Computed values

Task: estimate the r²SCAN result for intermetallic Mn7Al10Bi2 [P4/nmm, No. 129].
Answer: formation energy from the elements -0.23 eV/atom

Q: What does r²SCAN give for RbBiRh2O6 (rubidium bismuth rhodium oxide) [R-3, No. 148]?
A: The formation energy from the elements is -1.19 eV/atom.

Task: estimate the r²SCAN result for Pr2Pt [Pnma].
Answer: formation energy from the elements -0.87 eV/atom

As measured, LaCoO3 (R-3c) has a formation enthalpy of -1232 kJ/mol (powder, 298.15 K, acid solution calorimetry).
Task: estimate the r2SCAN+U result for LaCoO3 (lanthanum cobalt oxide) [C2/c, No. 15].
Answer: formation energy from the elements -2.54 eV/atom

Task: estimate the r²SCAN result for Nb3Ru2CuSn3 [Cc].
Answer: formation energy from the elements -0.23 eV/atom

Q: What does r²SCAN give for BeB10C4 [C2]?
A: The formation energy from the elements is 0.00 eV/atom.

Task: estimate the r2SCAN+rVV10 result for intermetallic CaThPt3 [Cmmm, No. 65].
Answer: formation energy from the elements -1.13 eV/atom

Q: What does r2SCAN+rVV10 give for BaAsSe3 [P21/c, No. 14]?
A: The formation energy from the elements is -1.09 eV/atom.

Q: What does r2SCAN+rVV10 give for Ce(NH2)N [P-1] (no spin)?
A: The formation energy from the elements is -0.92 eV/atom.

Task: estimate the r²SCAN result for Na4BaO3 (sodium barium oxide) [C2/m, No. 12].
Answer: formation energy from the elements -1.67 eV/atom

Q: What does r²SCAN give for ScHfF7 (scandium hafnium fluoride) [P42nm, No. 102]?
A: The formation energy from the elements is -4.13 eV/atom.

Measurements on MgTl (Pm-3m) find a formation enthalpy of -12 kcal/mol (298 K).
Task: estimate the r²SCAN result for intermetallic MgTl [R-3m, No. 166] (non-spin-polarized).
Answer: formation energy from the elements 0.01 eV/atom

Task: estimate the r2SCAN+rVV10 result for PbSnTe2 [R-3m].
Answer: formation energy from the elements -0.38 eV/atom

Q: What does r2SCAN+D4 give for CuNF [R-3m, No. 166]?
A: The formation energy from the elements is -0.79 eV/atom.

Task: estimate the r²SCAN result for TiTa2Al2C4 (titanium tantalum aluminum carbide) [R-3m, No. 166].
Answer: formation energy from the elements -0.54 eV/atom

Q: What does r2SCAN+rVV10 give for AlScSrBaPo5 [Cmc21, No. 36]?
A: The formation energy from the elements is -1.21 eV/atom.

Experimentally, NbNaO3 (Pbcm) has a formation enthalpy of -1315.9 kJ/mol (298 K).
Task: estimate the r²SCAN result for P-phase NbNaO3 [Pbcm, No. 57].
Answer: formation energy from the elements -2.74 eV/atom

In experiments on SiC (phase not stated), the formation enthalpy is -0.338 eV/atom (298 K).
Task: estimate the r²SCAN result for 2H-SiC [P63mc, No. 186].
Answer: formation energy from the elements -0.29 eV/atom

Task: estimate the r²SCAN result for intermetallic TmCu4Ag [F-43m, No. 216].
Answer: formation energy from the elements -0.25 eV/atom

Task: estimate the r2SCAN+rVV10 result for Mo3Se4 [R-3].
Answer: formation energy from the elements -0.59 eV/atom

Q: What does r²SCAN give for Pd9B (palladium boride) [Cm, No. 8]?
A: The formation energy from the elements is -0.11 eV/atom.

Q: What does r²SCAN give for inverse perovskite SrLiH3 [Pm-3m, No. 221]?
A: The formation energy from the elements is -0.61 eV/atom.

In the lab, BaI2·H2O (Pnma) shows a formation enthalpy of -219.7 kcal/mol for BaI2(H2O) (298 K).
Q: What does r²SCAN give for BaI2·H2O [Pnma, No. 62]?
A: The formation energy from the elements is -1.61 eV/atom.

Q: What does r²SCAN give for intermetallic Er5Pt4 [R-3m, No. 166]?
A: The formation energy from the elements is -1.27 eV/atom.

Q: What does r²SCAN give for sulvanite-type TaCu3S4 [P-43m, No. 215]?
A: The formation energy from the elements is -0.72 eV/atom.

Task: estimate the r²SCAN result for intermetallic Pd2In3Sn [C2/m, No. 12].
Answer: formation energy from the elements -0.45 eV/atom

Q: What does r²SCAN give for PrIr3B2 (praseodymium iridium boride) [P6/mmm, No. 191]?
A: The formation energy from the elements is -0.69 eV/atom.

Experiment gives KBrO3 (R3m) a formation enthalpy of -0.7466 eV/atom (298 K).
Task: estimate the r²SCAN result for KBrO3 [R3m, No. 160].
Answer: formation energy from the elements -0.67 eV/atom

Q: What does r²SCAN give for La3Ru7B2 (lanthanum ruthenium boride) [R-3m, No. 166]?
A: The formation energy from the elements is -0.24 eV/atom.

Task: estimate the r²SCAN result for LaPd2P2 [I4/mmm].
Answer: formation energy from the elements -1.09 eV/atom

Q: What does r²SCAN give for anti-Ruddlesden–Popper Ca4As2O [I4/mmm, No. 139]?
A: The formation energy from the elements is -1.95 eV/atom.

Task: estimate the HSE result for defect chalcopyrite Al2HgSe4 [I-4, No. 82].
Answer: formation energy from the elements -0.83 eV/atom